## ZnCuH$_{3}$ (Pm-3m, #221), 6 GPa
DFT-PBE results
cell volume per atom: 8.1 Å³ per atom

## AlTa (Cmmm, #65)
PET-OMAD-S (machine-learned potential) results
remark: doubtful: it relaxed to a cell whose proportions differ from the given one's by over 8%
cell volume per atom: 16.3 Å³ per atom

## Zn2Sn2C3 (R3m)
DFT-PBEsol results
cell volume per atom: 14.3 Å³ per atom

## zinc-blende LiBr
DFT (LDA) results
cell volume per atom: 23.6 Å³ per atom
measured: LiBr (Fm-3m): volume 20.81 Å³/atom (diffraction)

## TaVS5 (Cmmm)
DFT (r2SCAN) results
cell volume per atom: 31.6 Å³ per atom

## ZrYS$_{2}$ (R-3m, #166), 6 GPa
DFT-PBE results
cell volume per atom: 18.5 Å³ per atom

## AgLiTa2S6 (Cmmm)
DFT (r2SCAN) results
cell volume per atom: 20.1 Å³ per atom

## Ge$_{6}$Si$_{5}$C (P3m1, #156), 10 GPa
DFT-PBEsol results
cell volume per atom: 18.0 Å³ per atom